First-principles data

When a sheet of TiSnSe4 is calculated with DFT (LDA) (remark: doubtful), the DOS within ~0.2 eV of EF is 0.225 states/eV per atom.

When Cs4Ge3S3 (space group Fmm2) is calculated with DFT-r2SCAN, the mass per unit volume is 3.803 g/cm³, the average nearest-neighbour interatomic distance is 2.835 Å, the unit-cell edge length a is 8.946 Å, the cell length b is 10.39 Å, the unit-cell parameter c is 15.89 Å and the d_avg (Ge site to first-shell neighbours) is 2.415 Å.

We ran PBE+D3(BJ) on MoReSn2S8 (space group P3m1) (+1.2% uniaxial strain parallel to [11-20]) and found that its DOS within ~0.4 eV of EF is 0.220 states/eV per atom, its E_strained − E_unstrained is 1.042 meV atom⁻¹ and its uniaxial stress σ (positive in tension) is 1.539 GPa.

When NbW3C2N2 (space group Pmm2) (+1% (001) biaxial strain) is calculated with DFT-r2SCAN, the DOS within ~0.2 eV of EF is 0.224 states/eV per atom and the direction-averaged in-plane stress σip (positive for tension) is 8.412 GPa.

We ran rev-vdW-DF2 on ScGe2SbS5 (space group P3m1) and found that its mean atomic volume is 21.4 Å³/atom.

We ran MACE-MPA-0 (machine-learned potential) on Li2SbNbO6 (space group R-3) (-0.75% uniaxial strain parallel to [0001]) and found that its E_strained − E_unstrained is 0.346 meV atom⁻¹ and its uniaxial stress σ (positive in tension) is -1.366 GPa.

We ran DFT (LDA) on YPd2Si2 (space group I4/mmm) and found that its DOS within ~0.2 eV of EF is 0.489 states/eV per atom.

We ran PET-OMAD-S (machine-learned potential) on AgO (space group P42/mmc) and found that its frequency of the lowest Γ-point optical mode (negative values denote imaginary frequencies) is 113.9 cm^-1.

When Ga4PN3 (space group P-43m) is calculated with DFT-PBEsol, the B0 is 147 GPa.

We ran HSE06@PBE on Y2InGaO6 (space group P-6m2) (-1% uniaxial strain parallel to [1-100]) and found that its theoretical direct gap Eg,dir is 4.199 eV.

We ran PET-MAD-S 1.6 (machine-learned potential) on Fe (elemental iron) (space group Fm-3m) and found that its mean atomic volume is 9.8 Å³/atom. In experiments on it, the volume is 11.58 Å³/atom (diffraction).

When AlGa3O6 (space group R3) is calculated with PBE+D3, the harmonic mean of the directional hole effective masses is 1.520 m_0.

We ran PBE+D3(BJ) on LiAu2SbI6 (space group P4/m) (remark: without LO-TO splitting) and found that its ω_max(Γ) is 295 cm^-1.

We ran DFT-PBE on Zr3S4 (space group Cmmm) (+3% (100) biaxial strain) and found that its first-shell Zr bond distance (max.) is 2.681 Å and its lattice strain perpendicular to the (100) planes is -2.688 %.

We ran DFT-PBE on Cd2ZnSeTe2 (space group P3m1) (+1.5% (0001) biaxial strain) and found that its mean atomic volume is 32.7 Å³/atom.

When Mo4S7Se (space group P3m1) is calculated with SevenNet-l3i5+D3(BJ) (machine-learned potential), the formation energy per atom is -0.97 eV/atom.